Calculated properties

We ran r2SCAN meta-GGA on YCoC₂ (Cc) and found that its mean atomic volume is 12.0 Å3/atom.

When Ba6IrPt (R-3) is calculated with r2SCAN meta-GGA, the mean atomic volume is 48.8 Å3/atom.

We ran r2SCAN meta-GGA on Gd₅Sn₃O (I4/mcm) and found that its mean atomic volume is 26.4 Å3/atom.

We ran r2SCAN meta-GGA on CrMnFeSb (F4̄3m) and found that its mean atomic volume is 14.7 Å3/atom.

When Ra₄Mn₃CmO₁₂ (R3̄m) is calculated with r2SCAN+U, the mean atomic volume is 14.6 Å3/atom.

When Pt2SeS3 (C2/m) is calculated with r2SCAN+rVV10, the mean atomic volume is 20.7 Å3/atom.

We ran r2SCAN meta-GGA on YNiGa (Pnma) and found that its mean atomic volume is 17.8 Å3/atom.

We ran r2SCAN meta-GGA on NaCu₂SnF₈ (Cmmm) and found that its mean atomic volume is 13.2 Å3/atom.

We ran r2SCAN meta-GGA on Ti₂S (Pnma) and found that its mean atomic volume is 14.3 Å3/atom. In experiments on Ti2S (Pnnm), the volume is 14.72 Å³/atom (diffraction).

When Cu₂Mg₃Si₄O₁₄ (C2/c) is calculated with r2SCAN meta-GGA, the mean atomic volume is 11.3 Å3/atom.

We ran r2SCAN meta-GGA on Y₂Pd₄CuGa₃ (P4̄m2) and found that its mean atomic volume is 17.9 Å3/atom.

When Sr₂PtTiO₆ (P2₁/c) is calculated with r2SCAN meta-GGA, the mean atomic volume is 12.1 Å3/atom.

When Co₃Al (P4/mmm) is calculated with r2SCAN meta-GGA, the mean atomic volume is 11.3 Å3/atom.

We ran r2SCAN+rVV10 on C₅H₆O₄S₃ (C2/c) and found that its mean atomic volume is 11.2 Å3/atom. Experiment gives C5H6O4S3 (C2/c) a volume of 11.83 Å³/atom (293 K, diffraction).

When Rb₄Ac₃NpTe₈ (R3̄m) is calculated with r2SCAN+rVV10, the mean atomic volume is 42.0 Å3/atom.

When CsEuBrCl₂ (P4/mbm) is calculated with r2SCAN+rVV10, the mean atomic volume is 35.2 Å3/atom.

When H4N2SO2 (Fdd2) is calculated with r2SCAN+rVV10, the mean atomic volume is 9.2 Å3/atom.

When Yb₃Pt₂Ga₉ (Immm) is calculated with r2SCAN meta-GGA, the mean atomic volume is 17.9 Å3/atom.

We ran r2SCAN+rVV10 on BaSrPt2As2 (P-3m1) and found that its mean atomic volume is 24.4 Å3/atom.

When C₁₄H₁₈Br₂N₂O₂ (P2₁/c) is calculated with r2SCAN+rVV10, the mean atomic volume is 10.1 Å3/atom.

We ran r2SCAN meta-GGA on Ca₅Ag₂Ga (I4/mcm) and found that its mean atomic volume is 29.2 Å3/atom.

We ran r2SCAN+rVV10 on Rb2LiGaAs2 (Ibam) and found that its mean atomic volume is 26.5 Å3/atom.

We ran r2SCAN+rVV10 on K₃AgPu₂S₆ (C2/m) and found that its mean atomic volume is 25.3 Å3/atom.

When C₁₁H₁₁N₅O₅ (P1̄) is calculated with r2SCAN+rVV10, the mean atomic volume is 9.0 Å3/atom.